DFT results

TaNb2Te6H3 (Cm)
functional: SCAN+rVV10
calculated smallest direct gap: 1.242 eV

monoclinic K4HClBr2 (P2/m), +0.75% equibiaxial strain in (001)
functional: hybrid DFT (HSE06)
calculated smallest direct gap: 5.003 eV

polar orthorhombic HfO2 (Pca21), -1% equibiaxial strain in (100)
functional: SCAN+rVV10
calculated smallest direct gap: 5.126 eV
expt.: unstrained HfO2 (monoclinic, P21/c): smallest direct gap = 5.61 eV (powder, 300 K, diffuse reflectance)

orthorhombic B4P2AsSb (Amm2), P = 10 GPa
functional: HSE12
calculated smallest direct gap: 1.572 eV

tetragonal PbTiO3 (P4mm), -2% uniaxial strain along [100]
functional: hybrid DFT (HSE06)
calculated smallest direct gap: 3.808 eV

AgPbSeF (P4/nmm), -1.5% biaxial strain in the (001) plane
functional: hybrid DFT (HSE06)
calculated smallest direct gap: 2.408 eV

orthorhombic ordered InP0.2As0.2Sb0.6 (Imm2), P = 1 GPa
functional: hybrid DFT (HSE06)
calculated smallest direct gap: 0.391 eV

SO2 (Aea2)
functional: HISS+SOC
calculated smallest direct gap: 5.676 eV